First-principles data

Ge2Si3C3Sn2 (R3m, #160) / SevenNet-0 (machine-learned potential) / formation energy 0.30 eV per atom
Ta2Si4CGe5 (P3m1, #156) / DFT (r2SCAN) (remark: doubtful: it relaxed to a cell whose proportions differ from the given one's by over 8%) / formation energy 0.51 eV per atom
Ga2NCl (P-6m2, #187) / DFT-LDA (remark: doubtful: it includes the strain energy of another functional's geometry) / formation energy -0.56 eV per atom
Sb3Te4 (P63/m) / DFT (PBE) / formation energy 0.04 eV per atom
Ni3Cd3Se4 (Pm, #6) / DFT-LDA (remark: doubtful: it includes the strain energy of another functional's geometry) / formation energy -0.13 eV per atom
TiTaGe2 (Cmmm, #65) / revPBE (remark: doubtful: it includes the strain energy of another functional's geometry) / formation energy -0.20 eV per atom
Sm2Co18Si4C3 (C2/m, #12) / DFT (PBE) / formation energy -0.28 eV per atom
CaFe2Ni3As3 (Cmcm) / DFT (PBE) / formation energy -0.41 eV per atom
TiCu (R-3m, #166) / DFT (r2SCAN) (remark: doubtful: it includes the strain energy of another functional's geometry) / formation energy 0.16 eV per atom; vs experiment: TiCu (P4/nmm): formation enthalpy = -22.25 kJ/mol, or -0.1153 eV/atom (calorimetry)
Y2TaAsO8 (Cm, #8) / DFT-LDA (remark: doubtful: it includes the strain energy of another functional's geometry) / formation energy -3.07 eV per atom
cubic BaZrO3 (Pm-3m, #221) / DFT (PBEsol) / formation energy -3.42 eV per atom; vs experiment: formation enthalpy = -1780 kJ/mol (cubic perovskite, powder, 298.15 K, emf third-law analysis combined with binary oxide data)
Mn6GaSnC2 (P4/mmm, #123) / DFT (PBEsol) / formation energy -0.15 eV per atom